Ca2AlGaO5 (Cm) was studied in SevenNet-l3i5 (machine-learned potential), where its VRH shear modulus G equals 59.49 GPa, its Young's modulus E in the Hill approximation equals 153.6 GPa, its frequency of the highest optical mode at Γ in the computed cell equals 767.7 1/cm, its mixing enthalpy with respect to Fmmm Ca2Al2O5 and Fmmm Ca2Ga2O5 equals 2.072 meV/atom, its Poisson's ratio from the Hill-averaged bulk and shear moduli equals 0.291 and its longitudinal wave velocity of the polycrystalline aggregate equals 7.207 km s⁻¹.

Within DFT (LDA), ordered In0.25Al0.75P0.5Sb0.5 (Amm2) is found to have a VRH shear modulus G of 33.64 GPa, a Young's modulus E in the Hill approximation of 86.37 GPa, a frequency of the highest optical mode at Γ in the computed cell of 380.8 1/cm, a Poisson's ratio from the Hill-averaged bulk and shear moduli of 0.284, a Vickers hardness (empirical model) of 5.080 GPa and a longitudinal wave velocity of the polycrystalline aggregate of 5.183 km s⁻¹.

AuBiO4 (I-4) was studied in MACE-MPA-0 (machine-learned potential) (remark: doubtful: it relaxed to a cell whose proportions differ from the given one's by over 8%), where its VRH shear modulus G equals 10.27 GPa, its Young's modulus E in the Hill approximation equals 27.45 GPa, its elastic tensor component C11 equals 64.42 GPa, its elastic tensor component C12 equals 0.21 GPa, its elastic tensor component C13 equals 14.88 GPa and its elastic tensor component C33 equals 63.84 GPa.

Within MACE-MPA-0 (machine-learned potential), ordered Cd0.25Hg0.5Zn0.25Te0.75S0.25 (Pm) is found to have a VRH shear modulus G of 14.49 GPa, a Young's modulus E in the Hill approximation of 38.47 GPa, a frequency of the highest optical mode at Γ in the computed cell of 228.8 1/cm, a mixing enthalpy with respect to Amm2 CdHg2ZnTe4 and Amm2 CdHg2ZnS4 of 25.61 meV/atom, a Poisson's ratio from the Hill-averaged bulk and shear moduli of 0.327 and a longitudinal wave velocity of the polycrystalline aggregate of 2.980 km s⁻¹.

Within MACE-MPA-0 (machine-learned potential), Ta4CoSi (I422) is found to have a VRH shear modulus G of 93.15 GPa, a Young's modulus E in the Hill approximation of 247.8 GPa, an elastic tensor component C11 of 401.8 GPa, an elastic tensor component C12 of 212.8 GPa, an elastic tensor component C13 of 173.1 GPa and an elastic tensor component C33 of 300.3 GPa.

Within DFT-PBEsol, Sr2Cu (I4/mmm) is found to have a VRH shear modulus G of 12.11 GPa, a Young's modulus E in the Hill approximation of 30.57 GPa, an elastic tensor component C11 of 46.93 GPa, an elastic tensor component C12 of 10.47 GPa, an elastic tensor component C13 of 10.41 GPa and an elastic tensor component C33 of 37.46 GPa.

Within PET-OMat-S+D3(BJ) (machine-learned potential), P2S3 (Pnma) is found to have a VRH shear modulus G of 8.77 GPa, a Young's modulus E in the Hill approximation of 23.33 GPa and a Poisson's ratio from the Hill-averaged bulk and shear moduli of 0.330.

Within HISS, V2WIn (P4/mmm) is found to have a VRH shear modulus G of 97.67 GPa, a Young's modulus E in the Hill approximation of 244.3 GPa, an elastic tensor component C11 of 262.0 GPa, an elastic tensor component C12 of 122.6 GPa, an elastic tensor component C13 of 111.3 GPa and an elastic tensor component C33 of 257.4 GPa.

Ti2V3Ni (R-3m) was studied in PET-OMat-S (machine-learned potential), where its VRH shear modulus G equals 52.14 GPa, its Young's modulus E in the Hill approximation equals 140.1 GPa, its elastic tensor component C11 equals 205.4 GPa, its elastic tensor component C12 equals 109.7 GPa, its elastic tensor component C13 equals 121.6 GPa and its elastic tensor component C33 equals 227.3 GPa.

ordered Ga0.2Al0.8P0.4As0.6 (I-4m2) was studied in GFN1-xTB (tight binding), where its VRH shear modulus G equals 31.62 GPa, its Young's modulus E in the Hill approximation equals 82.07 GPa, its elastic tensor component C11 equals 117.7 GPa, its elastic tensor component C12 equals 31.38 GPa, its elastic tensor component C13 equals 54.17 GPa and its elastic tensor component C33 equals 94.38 GPa.

Within MACE-MPA-0 (machine-learned potential), BaTa2O6 (C2/m) is found to have a VRH shear modulus G of 43.86 GPa, a Young's modulus E in the Hill approximation of 112.5 GPa, a Poisson's ratio from the Hill-averaged bulk and shear moduli of 0.282, a longitudinal wave velocity of the polycrystalline aggregate of 4.612 km s⁻¹, a shear sound speed (polycrystalline) of 2.539 km s⁻¹ and a Debye temperature from elastic constants of 333.4 K.

Experimentally, YAg (Pm-3m) has a C11 of 102.4 GPa (300 K, experiment quoted from Morris et al. 2004), a C12 of 54 GPa (300 K, experiment quoted from Morris et al. 2004) and a C44 of 37.2 GPa (300 K, experiment quoted from Morris et al. 2004). YAg (Pm-3m) was studied in PET-OMAD-S (machine-learned potential), where its VRH shear modulus G equals 27.64 GPa, its Young's modulus E in the Hill approximation equals 72.99 GPa, its elastic tensor component C11 equals 92.87 GPa, its elastic tensor component C12 equals 55.17 GPa, its elastic tensor component C44 equals 35.72 GPa and its Poisson's ratio from the Hill-averaged bulk and shear moduli equals 0.320.